DFT results

CuMg2InS4 in I-42m; DD-r2SCANH with spin-orbit coupling; calculated band gap 2.9 eV
BeZn3Te4 in No. 121; TASK; calculated band gap 2.9 eV
ScEr3S6 in No. 11; hybrid DFT (HSE06) (remark: 4f levels left out); calculated band gap 1.8 eV
orthorhombic ZnSiN2; an optimally tuned hybrid with spin-orbit coupling; calculated band gap 5.5 eV
LaOS in Cmce; an optimally tuned hybrid with spin-orbit coupling; calculated band gap 3.1 eV [expt.: band gap 2.56 eV (powder, diffuse reflectance)]
Zn2CoTa2O8 in C2/c; DFT (r2SCAN); calculated band gap 2.2 eV
CaF2 in Pnma; rev-vdW-DF2; calculated band gap 7.7 eV [expt.: CaF2 (Fm-3m): band gap 12.0 eV]
2H-WSe2; hybrid DFT (HSE06); calculated band gap 1.5 eV [expt.: band gap 1.3 eV (2H, time-resolved ARPES)]
KSnSO4F in No. 2; hybrid DFT (HSE06); calculated band gap 4.8 eV
TiLaSbO6 in No. 149; hybrid DFT (HSE06); calculated band gap 4.7 eV
AuNaSb in No. 216; DFT (r2SCAN); calculated band gap 0.0 eV
InHgMg in No. 189; DFT (r2SCAN); calculated band gap 0.0 eV